Cs2Ag2TiS4 (P42/mcm) was studied in optB88-vdW, where its volume equals 28 Å³ per atom. Experimentally, Cs2Ag2TiS4 (P42/mcm) has a volume of 27.35 Å³/atom (153 K, diffraction).

Within DFT-PBEsol, Heusler MnCo2Si is found to have a volume of 11 Å³ per atom. In the lab, MnCo2Si (Fm-3m) shows a volume of 11.09 Å³/atom (diffraction).